## K-Au compound K₂Au₃, thin (100)-oriented layer, ~7 Å thick
r2SCAN+D4 results
remark: doubtful
mean density of states in a window of roughly ±0.2 eV centred on EF: 0.351 states/eV per atom

## Hg₂SeTe (space group No. 160), (11-20) face, 6.9 Å thick
DFT (r2SCAN) results
conduction band minimum below the vacuum level: 4.37 eV

## WMoSe₃Te (space group No. 10), 2D sheet, 1 ML
HSE06@PBE results
remark: doubtful
ionisation energy: 4.98 eV

## niobium tungsten molybdenum sulfide (NbW₂MoS₈) (space group No. 8), P substituting for S (site 6 of 8), 12.5% P doping
r2SCAN+D3(BJ) results
mean density of states in a window of roughly ±0.4 eV centred on EF: 0.379 states/eV per atom

## Hf₂Zr₂C₃N (space group No. 166), (11-20) face, 8.2 Å thick
DFT (LDA) results
remark: doubtful: it includes the strain energy of another functional's geometry
surface energy σ: 3.79 J m-2

## HfC, (110) film, about 10 Å thick
DFT (PBE) results
mean density of states in a window of roughly ±0.2 eV centred on EF: 0.305 states/eV per atom

## zirconium titanium silicide (ZrTiSi₂) (space group No. 26), (010) face, 10.3 Å thick
DFT (PBEsol) results
work function Φ: 3.80 eV

## Pt-Ga compound Pt₂Ga₃ (space group No. 164), (0001) face, 5.2 Å thick
DFT (PBE) results
remark: doubtful
mean density of states in a window of roughly ±0.2 eV centred on EF: 0.293 states/eV per atom

## diamond cubic Si (space group Fd-3m), (001) surface, 5.4 Å film, hydrogen-capped
AM05 results
ionisation energy: 5.30 eV

## MgZnNF (space group No. 187), (11-20) face, 7.0 Å thick
PW91 results
conduction band minimum below the vacuum level: 3.25 eV

## sphalerite (zinc sulfide), As substituting for S, sublattice concentration 1/16
SevenNet-0 (machine-learned potential) results
substitutional energy: 1.99 eV

## InGaS3 (space group C2/m)
HSE06@PBE results
theoretical E_gap: 1.73 eV
expt.: InGaS3 (P61): band gap 2.73 eV (imaging spectroscopic ellipsometry)

## L10 NiCu (space group No. 123), Pt substituting for Ni, 25% Pt doping
RPBE results
remark: doubtful: the average over energy may be far from the value at the Fermi level itself, and can even change the other way
mean density of states in a window of roughly ±0.4 eV centred on EF: 1.162 states/eV per atom

## LaPd2Sb2 (space group P4/nmm)
DFT (PBE) results
mean density of states in a window of roughly ±0.2 eV centred on EF: 0.401 states/eV per atom

## orthorhombic tungsten diphosphide, neutral vacancy on the P sublattice (5-fold site), supercell size: 36 atoms
DFT (PBEsol) results
max. displacement of host atoms: 0.140 Å

## yttrium manganese aluminum antimonide (Y₂Mn₂AlSb) (space group No. 38)
DFT (PBEsol) results
frequency of the lowest Γ-point optical mode (negative values denote imaginary frequencies): 102.3 1/cm

## Cs₄IBr₃ (space group No. 229)
DFT (PBE) results
bulk modulus B0: 11 GPa

## Ti-Ta-W-Mo compound TiTaW₂Mo₄ (space group No. 166), Fe substituting for Ti, sublattice concentration 1/4
DFT (LDA) results
spin polarization around the Fermi energy: 5.11 %
maximum atom-resolved spin moment: 1.716 μ_B

## Ir-Cu compound IrCu (space group No. 123), (110) face, 15.0 Å thick
DFT (r2SCAN) results
mean density of states in a window of roughly ±0.2 eV centred on EF: 1.515 states/eV per atom

## In2GaP3 (space group I-4m2)
DFT (PBEsol) results
formation energy per atom: -0.25 eV/atom

## Si₂CGe (space group No. 8), (010) face, 6.8 Å thick
PBEsol+D3(BJ) results
theoretical lowest direct bandgap: 0.428 eV

## niobium tungsten sulfide (NbWS₄), 2D sheet
DFT (LDA) results
unit-cell parameter a: 3.217 Å
b lattice parameter: 5.585 Å
mean nearest-neighbor separation: 2.401 Å
out-of-plane distance between the outermost atoms: 3.116 Å
S–neighbour distance averaged over the 3 closest atoms: 2.416 Å

## GeSSe (space group P3m1), I substituting for S, 1 in 9
PBE+D3(BJ) results
unit-cell parameter a: 3.538 Å
lattice parameter c: 6.060 Å
average bond length at the dopant site (3 nearest neighbors): 2.910 Å
volume change per atom: 5.363 %

## magnesium zinc sulfide (Mg₂ZnS₃) (space group No. 71)
DFT (PBE) results
unit-cell parameter a: 3.670 Å
b lattice parameter: 5.192 Å
lattice parameter c: 10.99 Å